We ran PBEsol on HSE06 geometries on Li on Ga's site in β-Ga2O3 (C2/m) (charge -1, spin 1/2, on the Ga site with 4 O at a mean 1.84 Å, about Cs symmetry, nucleus: Ga with 4 O at 1.83 to 1.86 Å, 4.27 Å from the atom with the most spin) and found that its e²qQ/h for ⁶⁹Ga is 14.8 MHz and its Voronoi atomic spin population ρ is -0.001 electrons. When cubic CoAl (cobalt monoaluminide) (Pm-3m, No. 221) (under a constant hydrostatic pressure of 4 GPa) is calculated with r2SCAN meta-GGA, the cell parameter a is 2.802 angstrom. Experimentally, CoAl (Pm-3m) at ambient pressure has a = 2.86 Å. When a substitutional erbium impurity at the lead site in ordered PbZr0.5Ti0.5O3 (R3m) (3a site, CN = 9 (O), d_avg = 2.77 Å) is calculated with r²SCAN with HSE06 band edges + a polaron self-interaction correction (remark: the host's gap is unsure; this method missed its lab check; 4f levels left out), the transition level ε(1+/0) measured from the VBM is 3.33 eV and the transition level ε(1+/0) measured down from the CBM is 0.55 eV. We ran HSE06-D3(BJ) on r²SCAN+rVV10 geometries on a parallel bilayer of CdI2-type ZnBr2 on PtSe2 sliding from AbC AbC to AbC BcA stacking (sites lettered from the bottom, anions in capitals, strained to a common lattice) (remark: not checked against measurements) and found that its change in the electrostatic potential jump, upper minus lower vacuum is -53.2 mV and its switchable P_2D (half the absolute change in vertical dipole per area) is 0.236 pC/m. We ran r²SCAN ΔSCF on r²SCAN+rVV10 geometries on a Hf atom (in a molecule with no bond to the surface; bonded to 2 Cl and 10 C) of intact adsorbed HfCp2Cl2 on (0001)-oriented β-Si3N4 with surface concentrations of 6.0 × 10¹⁴ NH2/cm² and 6.0 × 10¹⁴ NH/cm² (coverage 0.67 per nm²) (remark: not checked against measurements; less sure for a transition metal in a compound) and found that its core-level Hf 4f7/2 binding-energy shift (relative to Hf bonded to 2 Cl and 10 C in gaseous HfCp2Cl2) is -1.14 eV, its initial-state part of the Hf 4f7/2 shift (relative to Hf bonded to 2 Cl and 10 C in gaseous HfCp2Cl2) is -0.40 eV and its final-state (screening) part of the Hf 4f7/2 shift (relative to Hf bonded to 2 Cl and 10 C in gaseous HfCp2Cl2) is -0.74 eV. When Sc on Ga's site next to interstitial H in wurtzite GaN (P63mc) (in its lowest form at each charge) is calculated with DD-r²SCAN (remark: not checked against measurements), the ΔV_rel (q = -1, E_F = E_V) is 9.1 Å³, the Ω_rel for q = -1 with E_F at the conduction-band minimum is 3.1 Å³, the rate of change of the formation energy with equibiaxial tensile strain in (001), charge -1, Fermi level at the top of the valence band is -144 meV/%, the strain derivative of the defect formation energy for uniaxial stress along [100] (tensile strain positive), charge state -1, E_F at the VBM, minimum over defect orientations is -52 meV/% and the max ∂E_form/∂ε for [100] uniaxial stress, tension positive, maximum taken over orientations, charge state q = -1, ε_F = VBM is -42 meV/%. When a rhodium-on-lithium substitution (RhLi) in rhombohedral lithium metaniobate (R3c, No. 161) is calculated with HSE06 hybrid DFT (remark: less sure for a partly filled d or f shell; the host's gap is unsure), the transition level ε(4+/3+) measured from the VBM is 1.19 eV, the transition level ε(4+/3+) measured down from the CBM is 3.94 eV, the transition level ε(3+/2+) measured from the VBM is 1.59 eV, the transition level ε(3+/2+) measured down from the CBM is 3.54 eV, the transition level ε(0/2−) measured from the VBM is 4.49 eV and the transition level ε(0/2−) measured down from the CBM is 0.64 eV. When the surface reaction CH3NC(CH3)NCH2_ads → CH3NC(CH3)NCH_ads + H_ads on CoSi2(110), Co/Si termination is calculated with rev-vdW-DF2, the breaking C-H bond distance at the TS is 1.69 angstrom, the imaginary frequency of the transition state (magnitude, rigid slab) is 881 1/cm, the q_ads(TS), net Bader charge is -1.37 e and the zero-point vibrational energy correction to the forward reaction barrier is -0.18 eV. We ran rev-vdW-DF2//r²SCAN+rVV10 on the etch step F(g) → F (on the site's neighbour Si), with the surface's Si-Si parted (the first reaction of F• near the Si-Si back bond of (*Ge)(*Si)(*SiF)SiF; Ge in place of one of the site's Si neighbours) on (2×1)-reconstructed Si(100) surface with each dimer atom capped by a single F (1.18 nm² cell) (remark: not checked against measurements) and found that its ΔE (separated reactants → product) is -3.54 eV. We ran r2SCAN meta-GGA on As on Al's site at the Al core of the 90° Shockley partial in AlAs (F-43m) (Burgers vector 1/6⟨112⟩, line along ⟨110⟩, glide plane (111), core structure: glide set, with the double-period reconstruction, one defect per 16.1 Å of line) (remark: not checked against measurements; includes the potential of a charged line, which depends on the cell) and found that its +2/+1 charge-state transition energy at the dislocation core, referenced to the bulk valence band edge is 0.96 eV. We ran RPBE on r²SCAN geometries on a rhodium-on-molybdenum substitution (RhMo) in orthorhombic Mo2C (molybdenum hemicarbide) (Pbcn, No. 60) (remark: not checked against measurements) and found that its Rh impurity formation energy, referenced to bulk Rh and bulk Mo is 0.91 eV. We ran harmonic transition-state theory on rev-vdW-DF2 on the reaction Al(CH3)* → Al* + CH3* on Al-terminated Al3Ta(110) precovered with 17.2 Al per nm² (1.4 nm² cell) (remark: this method missed its lab check on clean surfaces' barriers; the saddle has no imaginary mode on a rigid slab) and found that its base-10 logarithm of the forward reaction rate constant in s⁻¹ at 200 °C is 3.6, its base-10 logarithm of the forward reaction rate constant in s⁻¹ at 300 °C is 5.0 and its base-10 logarithm of the forward reaction rate constant in s⁻¹ at 400 °C is 5.9. We ran DFT (PBEsol) on a 4-atom Sb cluster on α-cristobalite SiO2(101) with 2.4 OSiMe3 and 2.4 OH per nm² (lowest form found, unreacted with the surface) (remark: the same calculation in r2SCAN+rVV10 missed its lab check; an atom lies within the surface; may include a change of the surface itself; includes the cost of raising sunken adatoms to the surface) and found that its E_b = [n E_adatom/slab − E_cluster/slab − (n − 1) E_slab]/n is 2.63 eV. When a Zn atom (bonded to 4 O; 3.77 Å from the defect) at interstitial H (charge -1; as H on metal; nearest metals Zn at 1.7 Å, Zn at 1.7 Å, Zn at 2.1 Å, Zn at 2.6 Å and In at 3.1 Å) in In-Zn-O in the amorphous phase (In:Zn at. ratio 1:5) is calculated with r2SCAN meta-GGA (remark: such values missed their lab check; a learned potential made the glass; usually not the lowest form at this charge), the C_Q(⁶⁷Zn) is 22.3 MHz and the EFG tensor asymmetry is 0.54. We ran HSE06 on r²SCAN+rVV10 geometries on layered hexagonal (held flat) Al0.67Sc0.33N with As on 2.08% of the anion sites (stress-free, one quasi-random Al32Sc16N47As cell) (remark: not checked against measurements) and found that its ΔE_v relative to wurtzite (anion alignment) is 1.05 eV and its CBO with respect to the wurtzite phase (anion-aligned, positive if higher than in wurtzite) is -0.37 eV. When a C atom (in C7H10NZr; bonded to 3 H and N) of the adsorbed product of the step O-Zr(C5H5)(NMe2)2* → O-Zr(C5H5)(NMeCH2)* + HNMe2 (earlier: ZrCp(NMe2)3 binds at O-H and loses NMe2 as HNMe2) on hydroxylated monoclinic ZrO2(-111), with 4.5 bridging OH per nm² (coverage 0.75 per nm²) is calculated with HSE06 ΔSCF on r²SCAN+rVV10 geometries (remark: its lab check passed, but had no case like this; the product may have lower forms), the C 1s core-level binding energy (CLBE, from the surface's pre-adsorption vacuum level, aligned to one measured peak) is 290.10 eV. When a Zn atom (bonded to 4 O; 3.66 Å from the defect) at an O vacancy with one H 3.6 Å away (charge -1; as H on metal; the missing O was bonded to 1 In, 2 Ga and 1 Zn; the metals nearest to the vacant site are Ga at 1.3 Å, In at 1.7 Å, Zn at 2.7 Å, Ga at 3.1 Å and Zn at 3.3 Å) in amorphous In-Ga-Zn oxide (In:Ga:Zn = 2:1:3) is calculated with HSE06 on r²SCAN geometries (remark: such values missed their lab check; a learned potential made the glass; metals trap two of the electrons, and in HSE06 such forms are almost never as stable as charge +1), the C_Q(⁶⁷Zn) is 27.1 MHz. We ran RPBE on AsGaIn≡As• near Al2O3 on As-terminated In0.5Ga0.5As(001) (1.4 Å into the In0.5Ga0.5As from interface 2, the lower As-terminated (001) face of In0.5Ga0.5As against Al2O3, total charge 0, reaction: among the atoms of As-H + HF, a step that breaks As-H, As-H and Al-F and forms As-F and H-H) (remark: one path at one site in one model; the end is hardly a minimum; not checked against measurements) and found that its energy of the final state with respect to the neutral passivated site alone and a free HF molecule is 0.85 eV. When a single Ru adatom on Ta(110) with Ge in a quarter of its top layer is calculated with RPBE (remark: not checked against measurements; a lower route may have been missed; the clean slab's structure differs between functionals; the added element's arrangement is assumed), the E_a for exchange with a surface atom is 0.426 eV. We ran ωB97M-V/C-PCM//B3LYP-D4 on HF-induced splitting of Si(OH)3-N(CH3)SiH3 (SiCN model cluster) at its Si–N bond with H3O⁺ as co-reactant under aqueous conditions (3 further explicit waters, etchant at 1 mol/L, its parts already together, associative path) (remark: this method missed its lab check; ωB97M-V's Si-N barriers are far below those from measured etch rates) and found that its Gibbs free energy barrier at 25 °C (largest rise from the reactants or any preceding minimum) is 31.9 kJ mol⁻¹ and its lg(k/s⁻¹) per bond from Eyring theory at 25 °C and c(preassociated etchant) = 1 mol/L is 7.2. When the reaction 2 Ni(iPr-dad)2(g) + SiHCl3(g) + 13 H2(g) → Ni2Si(s) + 16 C2H4(g) + 3 HCl(g) + 8 NH3(g) (iPr-dad: 1,4-diisopropyl-1,4-diazabutadiene) is calculated with optB88-vdW//rev-vdW-DF2 (remark: this method missed its lab check, putting depositions too far uphill), the electronic energy of reaction is 7.14 eV, the Δ_rG at 200 °C, p_i = 1 bar for every gas is -2.59 eV, the Δ_rG at 300 °C, p_i = 1 bar for every gas is -4.78 eV and the Δ_rG at 400 °C, p_i = 1 bar for every gas is -6.90 eV. We ran LAK + Landauer transport on the Ti-substituted Σ5 (210)[001] STGB (Al site) of CsCl-type RuAl (0.84 solute atoms per nm²) (remark: the same calculation in r2SCAN missed its lab check on pure metals' clean boundaries; the solute hardly binds there; the solute's site lies off the boundary plane; may not be converged) and found that its segregation-induced change in GB specific resistance is 0.050 fΩ m², its resistance-area product is 2.00 fΩ m², its average reflection probability R is 72.6 % and its ballistic Landauer conductance per unit area is 0.3637 ×10¹⁵ S/m². We ran r²SCAN+rVV10 with HSE06 band edges on Zr on Al's site in GaAlSb2 (P-4m2) (an ordered alloy) (remark: spin-orbit coupling matters here, and is left out; less sure for a partly filled d or f shell; this method missed its lab check) and found that its transition level ε(1+/0) measured from the VBM is 0.67 eV and its transition level ε(1+/0) measured down from the CBM is 0.43 eV. We ran HSE06 hybrid DFT on the complex formed by a nitrogen-on-oxygen substitution and a nitrogen-on-oxygen substitution (NO–NO) in cubic yttrium sesquioxide (charge -1, spin 1/2, about C2 symmetry, nucleus: Y with 5 O at 2.24 to 2.37 Å and 1 N at 2.28 Å, 2.28 Å from the atom with the most spin, mean of 2 alike) (remark: this charge is never the stable one) and found that its Voronoi atomic spin population ρ is -0.003 electrons, its integrated s spin density inside the atomic PAW sphere is -0.001 electrons, its p-orbital spin population in the atom's PAW sphere is -0.001 electrons, its d contribution to the site's PAW-sphere spin magnetisation is -0.004 electrons and its f component of the site's PAW-sphere spin magnetisation is 0.001 electrons.